First-principles data

Formula  Space group  Method  Remark  Result  experiment
D022 NbAl3  -  the RPA on formation and cohesion (on PBEsol's orbitals)  -  formation energy from exact exchange plus RPA correlation (EXX+RPA) -0.46 eV per atom  -
hexagonal LaB2N3  P63/mcm  the RPA on formation and cohesion (on PBEsol's orbitals)  -  formation energy from exact exchange plus RPA correlation (EXX+RPA) -1.28 eV per atom  -
monoclinic Li5Ca3MnN6  P21/m  the RPA on formation and cohesion (on PBEsol's orbitals)  from α-Mn  formation energy from exact exchange plus RPA correlation (EXX+RPA) -0.65 eV per atom  -
B2 ScCu  Pm-3m  the RPA on formation and cohesion (on PBEsol's orbitals)  -  formation energy from exact exchange plus RPA correlation (EXX+RPA) -0.28 eV per atom; RPA atomization energy per atom 3.70 eV per atom  -
BaHg3Tl  I-4m2  the RPA on formation and cohesion (on PBEsol's orbitals)  -  formation energy from exact exchange plus RPA correlation (EXX+RPA) -0.37 eV per atom; RPA atomization energy per atom 1.35 eV per atom  -
Ba3Zr2O7  I4/mmm  the RPA on formation and cohesion (on PBEsol's orbitals)  from hcp Zr  formation energy from exact exchange plus RPA correlation (EXX+RPA) -3.44 eV per atom  -
cubic Sc4C3  I-43d  the RPA on formation and cohesion (on PBEsol's orbitals)  -  formation energy from exact exchange plus RPA correlation (EXX+RPA) -0.65 eV per atom; RPA atomization energy per atom 5.70 eV per atom  -
fluorite-type RhH2  -  the RPA on formation and cohesion (on PBE's orbitals)  -  formation energy from exact exchange plus RPA correlation (EXX+RPA) 0.13 eV per atom; RPA atomization energy per atom 3.25 eV per atom  -
PtAs2  Pa-3  the RPA on formation and cohesion (on PBEsol's orbitals)  from grey As  formation energy from exact exchange plus RPA correlation (EXX+RPA) -0.58 eV per atom  formation enthalpy -175.7 kJ/mol (powder, 298 K, torsion effusion decomposition pressures)
orthorhombic YScGe3  C2221  the RPA on formation and cohesion (on PBEsol's orbitals)  -  formation energy from exact exchange plus RPA correlation (EXX+RPA) -0.71 eV per atom; RPA atomization energy per atom 4.43 eV per atom  -
cubic BaZrO3  Pm-3m  the RPA on formation and cohesion (on PBEsol's orbitals)  from hcp Zr  formation energy from exact exchange plus RPA correlation (EXX+RPA) -3.55 eV per atom  formation enthalpy -1769 kJ/mol, or -3.6669 eV/atom (cubic, 298 K)
monoclinic Sc2PtSn  P21/m  the RPA on formation and cohesion (on PBEsol's orbitals)  from white Sn  formation energy from exact exchange plus RPA correlation (EXX+RPA) -1.03 eV per atom  -